DFT-PBE predicts that GeO4Si in Cmmm has a volume of 8.9 Å³ per atom.
PET-OMAD-S+D3(BJ) (machine-learned potential) gives ScGaP2 in P3m1 a volume of 22.0 Å³ per atom.
DFT-PBE predicts that intermetallic RuCu3 in R-3m has a calculated band gap of 0.00 eV.
DFT (LDA) predicts that B5N6Sc in P-62m (on the lattice of AlB5N6) (remark: doubtful) has a hole mass (harmonic mean over directions) of 1.683 m_e.
DFT (LDA) predicts that anatase-type ZrO2 in I41/amd has a mean electron mass of 0.59 electron masses.
DFT-PBE gives chalcopyrite AgAlTe2 a volume of 31.5 Å³ per atom. In the lab, AgAlTe2 (I-42d) shows a volume of 29.31 Å³/atom (diffraction).
DFT-r2SCAN predicts that Ge2HfSi in P-4m2 has a density of 5.906 g/cm³, a mean distance to the nearest neighbour of 2.479 Å, a lattice constant a of 4.010 Å, a lattice constant c of 6.150 Å and a mean distance from the Hf site to its 4 nearest neighbours of 2.634 Å.
DFT-PBEsol gives CdGaAlSe4 (cadmium gallium aluminum selenide) in I-4 a lowest optical phonon at the zone centre (negative if imaginary) of 63.06 cm⁻¹, a mean electronic relative permittivity of 7.036, a long-wavelength refractive index (mean over directions) of 2.652 and a birefringence (extraordinary less ordinary index) of 0.006.
DFT-PBE gives Cs2CoSe2 (cesium cobalt selenide) in Ibam (remark: not the ground state; doubtful: it includes the strain energy of another functional's geometry) an energy of formation of -0.83 eV per atom.
rev-vdW-DF2 gives GeSc2S2Te2 in R3m a volume of 26.3 Å³ per atom.
DFT-PBEsol gives BC2Tl2 in I4/mmm a lowest optical phonon at the zone centre (negative if imaginary) of 55.82 cm⁻¹.
DFT-PBEsol predicts that GeO8Zr3 in I-42m (+2.4% biaxial strain in the (001) plane, other dimensions held) has a mean distance to the nearest neighbour of 1.972 Å, a shortest distance from O to its first shell of neighbours of 1.804 Å and a longest distance from O to its first shell of neighbours of 2.188 Å.